Calculated properties

compound  space group  case  theory  mean atomic volume [Å^3/atom]  measured
8H-zinc sulfide  #186  biaxial ε_∥ = -3.6%, (101̄0) plane  Stillinger-Weber (force field)  19.3  unstrained ZnS (8-layer polytype, P63mc): volume 19.71 Å³/atom (diffraction)